DFT results

formula  symmetry  case  theory  remark  result  experiment
WMo2AlN4  P3m1  -  DFT (PBEsol)  -  bulk modulus K 264 GPa  -
rhombohedral ordered Cd0.8Hg0.2Se  R3m, #160  at 8 GPa  PBEsol0+SOC  -  theoretical min. direct gap 1.624 eV  -
La3Sb2Te  P-3m1  -  PET-OMat-S (machine-learned potential)  -  elastic tensor component C44 41.89 GPa; Poisson's ratio (Hill) 0.280; vL (polycrystal) 3.725 km/s; polycrystalline transverse sound velocity 2.059 km/s; Debye characteristic temperature from elastic data 209.2 K  -
L10 CoPt  -  +2% uniaxial strain along [001]  revTPSS  -  N(E) within ~0.2 eV of EF 0.893 states/eV per atom; average electron speed at the Fermi level 4.371 10⁵ m/s; degree of spin polarisation around EF -58.10 %; highest spin moment of any atom 1.929 Bohr magnetons; E(ε) − E(0) 3.698 meV atom⁻¹; uniaxial stress (tension positive) 4.683 GPa  CoPt (P4/mmm): ordered moment 1.7 μB (for Co, on a powder)
monoclinic ordered Sn0.75Ge0.25Se2  C2, #5  -  DFT (r2SCAN)  -  E_form -0.37 eV atom⁻¹  -
monoclinic ZnAu2Sn  Pm, #6  -  hybrid DFT (HSE06)  -  N(E) within ~0.2 eV of EF 0.280 states/eV per atom; average electron speed at the Fermi level 9.526 10⁵ m/s  -
hexagonal TiTa2AlC2  P63/mmc, #194  -  rev-vdW-DF2  -  N(E) within ~0.4 eV of EF 0.283 states/eV per atom  -
orthorhombic PtRhCu2  Cmmm, #65  -  DFT (PBEsol)  without LO-TO splitting  ω_max(Γ) 263 1/cm  -